Calculated properties

orthorhombic ordered Cd0.5Hg0.5S(100) surface in Pmn21, #31, t_film = 6.2 Å
functional: LDA
electron affinity: 4.45 eV

orthorhombic boron nitride in Fmm2, #42, sheet, 3 ML
functional: HSE06@PBE
ionization potential: 6.52 eV

berndtite (tin disulfide) in P-3m1, #164, sheet, 3 ML
functional: LDA
mean electron effective mass: 0.37 electron masses

orthorhombic As2Ga3P(010) surface in Imm2, #44, t_film = 17.8 Å
functional: MACE-MPA-0 (machine-learned potential)
surface energy: 0.58 J/m²

triclinic Sb2SeTe2 in P1, #1, neutral Se self-interstitial (Se_i), 30-atom simulation cell
functional: r2SCAN
calculated widest gap near the Fermi level: 0.413 eV
calculated gap between filled and empty levels: 0.413 eV
observed: undoped Sb2SeTe2 (alloy, R-3m): band gap 0.24 eV (300 K, infrared transmission)

monoclinic Cd2STe2Zn in Cm, #8
functional: LDA
remark: doubtful: it includes the strain energy of another functional's geometry
formation energy: -0.43 eV per atom

trigonal Ge3SiSn2 in P3m1, #156, neutral Ge self-interstitial (Ge_i), 24-atom cell, μi = μi(pure element)
functional: SevenNet-l3i5 (machine-learned potential)
formation energy: 2.23 eV

monoclinic As4NiPt in P21/c, #14, substitutional P impurity at the As site (PAs) (next to 1 As, 2 Ni and 1 Pt), 1 out of 16
functional: PBEsol
density of states within about 0.4 eV of the Fermi level: 0.198 states/eV per atom